DFT results

crystal & space group & case & method & remark & result & experimental value \\
\hline
AlCNi$_{3}$ & #221 & under uniaxial strain of +4.5% in the [110] direction & DFT (PBEsol) & - & density of electronic states g(E) within roughly 0.2 eV on either side of the Fermi level 0.429 states/eV per atom; strain energy per atom 10.36 meV/atom; uniaxial stress σ (positive in tension) 7.235 GPa & - \\
chromium rhenium sulfide CrReS$_{6}$ & #83 & in the MoReS$_{6}$ lattice & DFT (PBEsol) & doubtful & density of electronic states g(E) within roughly 0.2 eV on either side of the Fermi level 0.488 states/eV per atom & - \\
Co-Pd compound Co$_{3}$Pd & #44 & (010)-plane biaxial strain: -3.6% & DFT (PBEsol) & - & mean atomic volume 11.0 Å³ per atom & - \\
platinum tin phosphide PtSn$_{3}$P$_{2}$ & #1 & - & DFT (PBEsol) & - & longest center-to-vertex distance in the Sn coordination polyhedron 2.828 angstrom & - \\
vanadium tantalum carbide VTaC$_{2}$ & #174 & pressurized to 10 GPa & DFT (PBEsol) & doubtful: the average over energy may be far from the value at the Fermi level itself, and can even change the other way & density of electronic states g(E) within roughly 0.4 eV on either side of the Fermi level 0.460 states/eV per atom & - \\
barium strontium tantalum oxide BaSrTa$_{2}$O$_{6}$ & #38 & - & MACE-MPA-0 (machine-learned potential) & - & frequency of the lowest Γ-point optical mode (negative values denote imaginary frequencies) 65.57 cm⁻¹ & - \\
KBiHf2O6 & Amm2 & - & HSEsol & - & calculated band gap E$_{g}$ 4.95 eV & - \\
LiTaO3 & Cmcm & -3% biaxial strain in the (100) plane & DFT (PBEsol) & - & mean atomic volume 13.5 Å³ per atom & unstrained LiTaO3 (R3c): volume = 10.57 Å³/atom (293 K, diffraction) \\